Simulation summary

Q: What does HSE12s give for cubic perovskite BaMoO3 (Pm-3m) (-1% uniaxial strain along [001])?
A: The average volume per atom is 13 Å^3/atom.

Q: What does HSE06 give for SrMgIn₄Pd₂ (Immm)?
A: The average volume per atom is 23 Å^3/atom.

Q: What does r²SCAN give for B19 VPt (Pmma) (uniaxial [001] strain of +3%)?
A: The average volume per atom is 14 Å^3/atom.
Measurements on unstrained VPt (P4/mmm) find a volume of 14.08 Å³/atom (diffraction).

Task: estimate the HISS+SOC result for L12 Pt₃Sn ((111) in-plane biaxial strain of +1%).
Answer: average volume per atom 16 Å^3/atom
When unstrained Pt3Sn (Pm-3m) is measured, the volume is 16.00 Å³/atom (diffraction).

Task: estimate the PBE0-1/3 result for LuOH (R-3m).
Answer: average volume per atom 12 Å^3/atom

Q: What does HSE06 give for CaSr2InO (P4/mmm)?
A: The average volume per atom is 27 Å^3/atom.

Task: estimate the MEAM (force field) result for FePd (I4₁/amd).
Answer: average volume per atom 14 Å^3/atom

Task: estimate the vdW-DF3-opt1 result for GeS₂ (I4₁/amd).
Answer: average volume per atom 21 Å^3/atom
Measurements on GeS2 (I-42d) find a volume of 22.88 Å³/atom (diffraction).

Task: estimate the vdW-DF2 result for Cs₂NaLiZn₂Se₄ (C222).
Answer: average volume per atom 30 Å^3/atom

Task: estimate the HSE06 result for CsIrS₂ (P6₃/mmc).
Answer: average volume per atom 22 Å^3/atom

Task: estimate the optPBE-vdW result for KSe (P6₃/mmc).
Answer: average volume per atom 35 Å^3/atom

Task: estimate the r²SCAN result for ordered NbAs₀.₁₂₅P₀.₈₇₅ (Cmm2) (12 GPa).
Answer: average volume per atom 15 Å^3/atom

Task: estimate the r²SCAN result for K₃RbPd₂H₄ (Amm2).
Answer: average volume per atom 21 Å^3/atom

Q: What does r²SCAN give for BaZnGa₂Al (I-4m2) (uniaxial [001] strain of -1%)?
A: The average volume per atom is 22 Å^3/atom.

Task: estimate the PBEsol result for AlLaNi₂As₂ (P-3m1).
Answer: average volume per atom 16 Å^3/atom

Q: What does PBEsol give for baddeleyite-type TiO₂ ((001) in-plane biaxial strain of +1.5%)?
A: The average volume per atom is 10 Å^3/atom.
In experiments on unstrained TiO2 (P21/c), the volume is 8.68 Å³/atom (diffraction).

Task: estimate the mBEEF result for Zr₂TiN (Immm).
Answer: average volume per atom 17 Å^3/atom

Q: What does HSE06 give for VNi (P4/nmm)?
A: The average volume per atom is 12 Å^3/atom.

Task: estimate the SCAN result for WRu₃ (Pm-3m).
Answer: average volume per atom 14 Å^3/atom

Task: estimate the PBEsol result for NaRhS₂ (P-3m1).
Answer: average volume per atom 18 Å^3/atom

Q: What does HSE06 give for TiCrRu₂Ir₄ (P4/mmm)?
A: The average volume per atom is 14 Å^3/atom.

Q: What does HSE03 give for SrAuIn₂Ge (I4mm)?
A: The average volume per atom is 25 Å^3/atom.

Task: estimate the HISS result for ScNi₅ (Cmmm) (remark: doubtful).
Answer: average volume per atom 13 Å^3/atom
In the lab, ScNi5 (P6/mmm) shows a volume of 12.34 Å³/atom (diffraction).

Task: estimate the r²SCAN result for Mo₆AgNi (Pm-3).
Answer: average volume per atom 15 Å^3/atom